Computed values

When L12 FePd3 (Pm-3m) is calculated with MACE-MPA-0 (machine-learned potential), the E_form is -0.10 eV per atom. In the lab, FePd3 (Pm-3m) shows a formation enthalpy of -63.99 kJ/mol (high-temperature direct synthesis calorimetry).

When hexagonal Cr2N is calculated with r2SCAN+rVV10, the E_form is -0.31 eV per atom. Experimentally, it has a formation enthalpy of -0.43364 eV/atom (298 K).